{"formula": "Mg2STe", "sg": "R3m", "xc": "MACE-MPA-0 (machine-learned potential)", "cell volume per atom [Å³/atom]": 28.7}
{"formula": "orthorhombic ordered Mg₀.₅Zn₀.₅Cl₂", "sg": "Cmmm, orthorhombic", "xc": "GGA-PBE", "calculated density [g/cm³]": 2.874, "mean NN distance [Å]": 2.457, "a [Å]": 8.529, "length of lattice vector b [Å]": 8.586, "c-axis length [Å]": 3.652, "average Cl-site bond length (3 nearest neighbors) [Å]": 2.516}
{"formula": "orthorhombic Hf₃SiO₈", "sg": "Pmm2, orthorhombic", "case": "keeping the Hf₃TiO₈ lattice", "xc": "GGA-PBEsol", "calculated minimum direct band gap [eV]": 2.290}
{"formula": "monoclinic Sn₂Ga₂Ni₃", "sg": "Cm, monoclinic", "case": "[100] axis strained uniaxially by +2%", "xc": "GGA-PBE", "longest Ni–X distance (X = first-shell neighbor) [Å]": 2.833, "mean strain normal to the load axis [%]": -0.626}
{"formula": "YSc3GaN5", "sg": "R3m", "case": "on the lattice of YSc3InN5", "xc": "GGA-PBE", "lowest zone-center optical phonon frequency (negative if imaginary) [cm-1]": 46.61}
{"formula": "orthorhombic Ti₄Hf₄Si₅", "sg": "Cmmm, orthorhombic", "case": "+3% biaxial strain in (001), no Poisson relaxation", "xc": "GGA-PBE", "remark": "doubtful", "energy difference ΔE with respect to the unstrained lattice [meV per atom]": 24.14}
{"formula": "trigonal Mg₂CaAs₂", "sg": "P3̄m1, trigonal", "case": "(0001) biaxial strain, ε = +0.8%", "xc": "PBE+D4", "remark": "doubtful; without LO-TO splitting", "highest Γ-point phonon frequency [cm-1]": 259}
{"formula": "orthorhombic SnHfSe₄", "sg": "Cmmm, orthorhombic", "xc": "GGA-PBEsol", "calculated electronic band gap [eV]": 0.00}
{"formula": "ScN", "sg": "Fm-3m", "case": "on the lattice of NbN", "xc": "PET-MAD-S 1.6 (machine-learned potential)", "bulk modulus B [GPa]": 246, "experiment": "ScN (Fm-3m): bulk modulus 221 GPa (powder, synchrotron XRD in a diamond anvil cell to 53.9 GPa)"}
{"formula": "monoclinic FeMn₂O₃", "sg": "P2/m, monoclinic", "case": "(001) biaxial strain, ε = -1.5%", "xc": "MACE-MPA-0 (machine-learned potential)", "energy difference ΔE with respect to the unstrained lattice [meV per atom]": 4.605, "mean in-plane stress σ_∥ (positive = tensile) [GPa]": -4.301}
{"formula": "monoclinic PtBrCl", "sg": "Cc, monoclinic", "case": "+1.5% biaxial strain in (010), no Poisson relaxation", "xc": "HSE06@PBE", "calculated minimum direct band gap [eV]": 2.544}
{"formula": "AuCl", "case": "free-standing 2D crystal", "xc": "HSE", "calculated minimum direct band gap [eV]": 3.446}
{"formula": "W4GeSi7", "sg": "Amm2", "case": "at 8 GPa", "xc": "r²SCAN", "longest Si–X distance (X = first-shell neighbor) [Å]": 2.633, "dilatation ΔV/V [%]": -3.224}
{"formula": "VS2", "sg": "P-3m1", "case": "+3.6% biaxial strain in the (0001) plane", "xc": "DFT-LDA", "cell volume per atom [Å³/atom]": 16.2}
{"formula": "orthorhombic Al₃Ni₅", "sg": "Cmmm, orthorhombic", "case": "(001) biaxial strain, ε = -3%", "xc": "GGA-PBEsol", "longest Ni–X distance (X = first-shell neighbor) [Å]": 2.791, "ε_zz (z normal to the (001) plane) [%]": 2.826}
{"formula": "monoclinic H₂CdGeO₄", "sg": "Pm, monoclinic", "case": "(001) biaxial strain, ε = -1%", "xc": "r²SCAN", "average electron effective mass [m_e]": 0.28}
{"formula": "rhombohedral NbTaLi₂O₆", "sg": "R3̄, rhombohedral", "case": "[112̄0] axis strained uniaxially by +3%", "xc": "GGA-PBEsol", "cell volume per atom [Å³/atom]": 10.8}
{"formula": "monoclinic Al₂In₄P₃Sb₃", "sg": "Cm, monoclinic", "xc": "PET-OMat-S (machine-learned potential)", "cell volume per atom [Å³/atom]": 28.9}
{"formula": "orthorhombic NiRu₂Si₆", "sg": "Immm, orthorhombic", "xc": "DFT-LDA", "remark": "doubtful: it includes the strain energy of another functional's geometry", "formation energy from the elements [eV/atom]": -0.41}
{"formula": "orthorhombic Ru₃NbZr₂Si₃", "sg": "Amm2, orthorhombic", "xc": "DFT-LDA", "average DOS within approximately ±0.2 eV of the Fermi level [states/eV per atom]": 0.594}
{"formula": "orthorhombic Sb₂AsClI₂", "sg": "Pmc2₁, orthorhombic", "xc": "r2SCAN+D3(BJ)-ATM", "remark": "doubtful: it includes the strain energy of another functional's geometry", "formation energy from the elements [eV/atom]": -0.41}
{"formula": "trigonal LiSbS₂", "sg": "P3̄m1, trigonal", "xc": "B3LYP", "calculated minimum direct band gap [eV]": 2.220}
{"formula": "HfVN2", "sg": "Ama2", "xc": "r²SCAN", "remark": "doubtful: it includes the strain energy of another functional's geometry", "formation energy from the elements [eV/atom]": -1.46}
{"formula": "rhombohedral AlB₃N₂As₂", "sg": "R3m, rhombohedral", "xc": "BLYP", "calculated electronic band gap [eV]": 0.00}